When SnSiO4 (space group Cmmm) (+4.5% shear strain between [001] and [010]) is calculated with r2SCAN, the lowest optical phonon at the zone centre (negative if imaginary) is 148.8 cm⁻¹, the mean lattice thermal conductivity at 300 K is 24.60 W/(m K) and the mean lattice thermal conductivity at 300 K with a single isotope of each element is 25.48 W/(m K). When triiron silicide (Fe3Si) (space group Fm-3m) (under uniaxial strain of -2.4% in the [001] direction, other dimensions fixed) is calculated with r2SCAN (remark: without LO-TO splitting), the highest zone-center phonon is 362 cm-1. We ran LDA on KNO3 (space group R32) and found that its volume is 16 Å³/atom. In the lab, KNO3 (R3m) shows a volume of 15.53 Å³/atom (298 K, diffraction). When MgLi2SiTe4 (space group I-42m) (-2% [100] uniaxial strain) is calculated with PBEsol, the volume is 29 Å³/atom. When Sc3N (space group P6_3/mcm) is calculated with r2SCAN, the resistivity at 300 K is 47 μΩ cm. We ran r2SCAN on Na3Sc2AlSb3H3 (space group R3) (remark: doubtful) and found that its mean electronic relative permittivity is 9.032 and its long-wavelength refractive index (mean over directions) is 3.005. We ran TPSS on OsSb4 (space group C2221) and found that its electron effective mass is 0.51 m_e. When LaNi2SbC (space group Cmcm) is calculated with HSE06, the calculated band gap is 0.0 eV. We ran PBEsol on PtAu5 (space group Cmmm) (biaxial ε_∥ = -2.4%, (100) plane) and found that its lowest optical phonon at the zone centre (negative if imaginary) is 73.60 cm⁻¹. We ran PBEsol on Be2CdZnTe4 (space group P3m1) and found that its hole mass (harmonic mean over directions) is 0.327 m_e, its shear modulus (Hill average) is 24.30 GPa, its Young's modulus (Hill average) is 62.86 GPa, its elastic constant C11 is 81.96 GPa and its elastic constant C12 is 33.28 GPa. We ran PBEsol on A15 vanadium-gallium (space group Pm-3n) (biaxial ε_∥ = +3%, (001) plane) and found that its lowest optical phonon at the zone centre (negative if imaginary) is 94.47 cm⁻¹. When NiSn4 (space group I4/mmm) (ε_biax = +2.4% in the (001) plane, all other strains zero) is calculated with MN15-L, the density of states within about 0.2 eV of the Fermi level is 0.509 states/eV per atom. When Y2HfIn2 (space group Immm) is calculated with SevenNet-l3i5 (machine-learned potential) (remark: doubtful: it relaxed to a cell whose proportions differ from the given one's by over 8%), the bulk modulus is 67 GPa. We ran HSE06 on CdHg3S4 (space group R3m) (at 0.5 GPa) and found that its calculated band gap is 0.7 eV. We ran LDA on wurtzite zinc monosulfide (space group P6_3mc) (+1.2% [11-20] uniaxial strain) and found that its volume is 19 Å³/atom. Experimentally, unstrained ZnS (P63mc) has a volume of 19.81 Å³/atom (diffraction). When SrCd2F6 (space group P-31m) is calculated with vdW-DF-cx, the elastic Debye temperature is 249.8 K. When α-diplatinum silicide is calculated with HISS, the density of states within about 0.2 eV of the Fermi level is 0.195 states/eV per atom and the mean Fermi velocity is 13.09 10⁵ m/s. When Gd2S3-type Y2O3 (space group Pnma) is calculated with r2SCAN, the static dielectric constant is 25. Experiment gives Y2O3 (cubic, Ia-3) a static permittivity of 15. We ran PBEsol on tetragonal SiS2 (space group I-42d) (+1.6% biaxial strain in the (001) plane, other dimensions held) and found that its energy relative to the unstrained cell is 1.444 meV/atom and its mean in-plane stress, positive in tension is 0.754 GPa. When NaAlS2 (space group C2/c) (lattice parameters set to InAlS2 values) is calculated with MACE-MPA-0 (machine-learned potential), the lowest optical phonon at the zone centre (negative if imaginary) is -33.45 cm⁻¹. We ran DD-r²SCANH on β-dialuminium titanium pentaoxide (space group Cmcm) and found that its calculated smallest direct gap is 6.182 eV. We ran r2SCAN on FePtF6 (space group R-3) and found that its formation energy is -1.9 eV/atom. When InGaAl2N4 (space group R-3m) is calculated with r2SCAN (remark: without LO-TO splitting), the highest zone-center phonon is 749 cm-1. We ran PET-OMat-S (machine-learned potential) on NiAgIn4 (space group P4/mmm) (at 3 gigapascals) and found that its lowest optical phonon at the zone centre (negative if imaginary) is 79.44 cm⁻¹.